When Al2O5Si (Pnma) is measured, the band gap is 9.1 eV (single crystal, XPS valence edge plus core-level electron energy loss onset). At the r2SCAN+D3(BJ) level, orthorhombic Al2O5Si (Cmcm) shows a calculated minimum direct energy gap of 6.664 eV.
According to BLYP, Ga3AlPAs3 (R3m) has a calculated VBM–CBM gap of 0.8 eV.
According to GGA-PBEsol, rhombohedral Lu2NO (R-3m) has a bulk modulus B of 183 GPa.
According to GGA-PBEsol, orthorhombic In5Pd2Sr (Immm) has a crystal density of 7.882 g/cc, a mean NN distance of 2.760 Å, an a-axis length of 4.294 Å, a lattice constant b of 8.014 Å, a c-axis length of 10.71 Å and an average distance from the Pd site to its 7 nearest neighbors of 2.763 Å.
According to LDA, cubic Ru2Si (Fm-3m) (pressure: 4 GPa) (remark: without LO-TO splitting) has a highest Γ-point phonon frequency of 424 cm⁻¹.
According to MS-B86bl, tetragonal InLa2NSr (P4/mmm) has a N(E) within ~0.2 eV of E_F of 0.572 states/eV per atom.
At the rSCAN level, cubic AgCuScY (F-43m) shows a N(E) within ~0.2 eV of E_F of 0.623 states/eV per atom and a mean carrier speed at the Fermi energy of 4.910 10⁵ m/s.
At the SCAN+rVV10 level, tetragonal Bi2HfRu2Zr (P-4m2) shows a N(E) within ~0.2 eV of E_F of 1.170 states/eV per atom.
At the r²SCAN level, monoclinic Br3ClCsInRb2 (Pm) ((001) in-plane biaxial strain of -0.8%) shows a distance from Cl to its farthest first-shell neighbor of 3.547 Å and an out-of-plane strain normal to (001) of 1.042 %.
According to r²SCAN, tetragonal Ag2LuY3 (P4/mmm) has a formation energy from the elements of -0.2 eV per atom.
At the r2SCAN+D4 level, rhombohedral CaO2Zn (R-3m) shows a directionally averaged hole effective mass (harmonic mean) of 1.314 m_e.
At the r²SCAN level, monoclinic HfMo2Nb (Pm) shows an electron-phonon resistivity at 300 K of 18 μΩ·cm.